| formula | space group | system | functional | remark | result | observed |
|---|---|---|---|---|---|---|
| ordered CuS0.5Te0.25Se0.25 | No. 187 | - | DFT (PBEsol) | doubtful | lattice constant c 11.15 Å | - |
| CaSi2 (calcium disilicide) | No. 212 | - | rVV10 | - | volume 21.8 Å³ per atom | CaSi2 (P-3m1): volume = 22.25 Å³/atom (diffraction) |
| alpha-quartz germanium(IV) oxide | No. 154 | under biaxial strain of -0.75% in the (11-20) plane | DFT (PBE) | - | lattice constant a 5.067 Å; lattice constant c 5.723 Å; density 4.069 g/cm³; mean distance to the nearest neighbour 1.765 Å; shortest distance from Ge to its first shell of neighbours 1.764 Å; longest distance from Ge to its first shell of neighbours 1.770 Å | unstrained GeO2 (hexagonal, α-quartz type, P3121): density = 4.228 g/cm³; unstrained GeO2 (quartz, P3121): a = 4.98 Å |
| Ruddlesden–Popper Ba3Sn2O7 | - | - | optB88-vdW | - | mean electron effective mass 0.36 electron masses | - |
| Nb3W3C5 | No. 8 | under biaxial strain of +0.8% in the (001) plane | SevenNet-l3i5 (machine-learned potential) | - | energy relative to the unstrained cell 1.171 meV/atom; mean in-plane stress, positive in tension 1.992 GPa | - |
| Ni2GaAs | Pmc21 | -2% biaxial strain in the (001) plane | DFT (PBEsol) | - | longest distance from Ga to its first shell of neighbours 2.495 Å; strain normal to the (001) plane 2.325 % | - |
| wurtzite carborundum | - | - | MS2 | - | mean electron effective mass 0.36 electron masses | SiC (α, wurtzite, P63mc): electron mass = 0.6 m_e |
| PtAs2O6 | No. 162 | - | PET-OMat-S (machine-learned potential) | without LO-TO splitting | highest zone-center phonon frequency 608 cm⁻¹ | - |
| cubic lanthanum aluminium oxide | - | +1% biaxial strain in (001), no Poisson relaxation | DFT (PBE) | - | calculated smallest direct gap 3.559 eV | unstrained LaAlO3 (perovskite, R-3c): band gap = 5.6 eV |
| Ti4O5 | No. 87 | under an applied pressure of 3 GPa | WC | - | density of states within about 0.2 eV of the Fermi level 0.434 states/eV per atom | - |
| Cu2ZnSnO4 | No. 164 | - | r2SCAN meta-GGA | - | density of states within about 0.2 eV of the Fermi level 0.356 states/eV per atom; spin polarisation near the Fermi level -69.01 %; largest spin moment on one atom 0.183 μB | - |
| TiSiN2O | No. 9 | - | GW (G₀W₀@PBE) | - | calculated band gap 4.36 eV | - |
| ordered Sn0.2Ge0.4Si0.4 | No. 160 | under biaxial strain of -1.2% in the (0001) plane | DFT (PBE) | - | strain normal to the (0001) plane 0.651 % | - |
| Re2MoO9 | No. 65 | - | SevenNet-0 (machine-learned potential) | - | shear modulus (Hill average) 97.03 GPa; Young's modulus (Hill average) 242.9 GPa | - |
| MoReS2Se2 | Pm | - | PBE+D3(BJ) | - | formation energy -0.58 eV per atom | - |
| Pb3ZrTi2O9 | No. 65 | - | AM05 | - | mean electron effective mass 0.68 electron masses | - |